Crystal  Space group  System  Theory  Remark  Result  lab value
Mn2AsPS6  -  sheet  PBEsol  doubtful  E_vac − E_CBM 4.7 eV  -
Ga3Al2N2As3  Imm2  -  PET-MAD-S 1.6 (machine-learned potential)  -  lowest ω_opt(Γ) (< 0 if imaginary) 82.20 cm-1  -
Cd2SeTe  P-4m2  -  HSE06@PBE  -  theoretical E_gap 1.2 eV  -
monoclinic barium bismuthate  C2/m  strained +2.25% in shear between [010] and [001]  PBEsol  -  strain energy E_s 0.902 meV per atom; shear stress 0.811 GPa  -
CuCd2GaS4  I-42m  -  PET-MAD-S 1.6 (machine-learned potential)  -  second-order elastic constant C44 30.42 GPa; Poisson's ratio (Voigt–Reuss–Hill average) 0.352; longitudinal sound velocity v_l (polycrystalline) 4.589 km s⁻¹; shear sound speed (polycrystalline) 2.192 km s⁻¹; Debye temperature derived from elastic moduli 262.6 K  -
Sr2FeO3Cl  P4/nmm  spins alternating (100) planes  HSE06  -  net magnetic moment μ 0.0 Bohr magnetons per atom  -
Ir3Ge7-type molybdenum antimonide  -  +1.5% [111] uniaxial strain, lateral dimensions fixed  r2SCAN  -  nearest-neighbor distance averaged over all atoms 2.817 Å; shortest bond length from Sb to its first coordination sphere 2.802 Å; longest Sb–neighbour distance in the first coordination sphere 3.116 Å  -
SnGeSiO6  P2  -  r2SCAN  -  electron effective mass m* 0.50 mₑ  -
cubic potassium niobate  -  -1.6% uniaxial strain parallel to [111]  rev-vdW-DF2  doubtful: the result may have an error that comes from the set-up or the analysis  electron effective mass m* 0.38 mₑ  -
cubic SRO  -  -  PBE  doubtful  density of states within about 0.2 eV of the Fermi energy 0.331 states/eV per atom; degree of spin polarisation around E_F -24.56 %  -
ZrPt3Se8  P2/m  at 6 GPa  PBE+D3(BJ)  -  longest Pt–neighbour distance in the first coordination sphere 2.588 Å; dilatation ΔV/V -8.736 %  -
CoNi2Al2  Imm2  -  EAM (force field)  doubtful: it relaxed to a cell whose proportions differ from the given one's by over 8%  mean atomic volume 13 A^3/atom  -
MgLa2O4  I4/mmm  -  HSE06@PBE  -  theoretical E_gap 4.2 eV  -
Rb2NiO2  I4/mmm  -  PBE  doubtful: it includes the strain energy of another functional's geometry  E_f -1.1 eV/atom  -
WC-type VN  P-6m2  -  MACE-MPA-0 (machine-learned potential)  -  E_f -1.0 eV/atom  VN (Fm-3m): formation enthalpy = -217.9 kJ/mol (298 K, Kubaschewski thermochemical tables)
InYN2  R3m  -  PET-MAD-S 1.6+D3(BJ) (machine-learned potential)  -  bulk modulus B_0 121 GPa  -
SnSiO4  P2  at 1.5 gigapascals  PBEsol  -  lattice parameter a 5.722 Å; unit-cell edge length b 5.116 Å; c-axis lattice parameter 8.298 Å; D_calc 4.363 g/cm^3; nearest-neighbor distance averaged over all atoms 1.719 Å; shortest bond length from Sn to its first coordination sphere 1.929 Å  -
Ag2Ge2O3  R-3m  -  PW91  -  theoretical E_gap 0.7 eV  -
CsNaPdI2Br4  I-4m2  at 6 GPa  PBE  -  theoretical E_gap 0.0 eV  -
V2FeAu  P4/mmm  at 12 gigapascals  PBEsol  -  lattice parameter a 3.076 Å; c-axis lattice parameter 5.357 Å; D_calc 11.62 g/cm^3; nearest-neighbor distance averaged over all atoms 2.403 Å; shortest bond length from Fe to its first coordination sphere 2.448 Å; longest Fe–neighbour distance in the first coordination sphere 2.679 Å  -
GaAlNP  P3m1  -3% uniaxial strain parallel to [11-20]  PBEsol  -  average transverse strain 0.837 %  -
alpha-cesium fluorosulfite  -  -3% biaxial (001) strain at constant perpendicular cell length  PBEsol  -  theoretical E_gap 4.5 eV  -
Cr2SbCl  R-3m  -  PET-OMat-S (machine-learned potential)  -  mean atomic volume 22 A^3/atom  -
HfZr4Ti3Si8  Pm  under biaxial strain of +1.5% in the (001) plane  rev-vdW-DF2  -  density of states within about 0.4 eV of the Fermi energy 0.381 states/eV per atom  -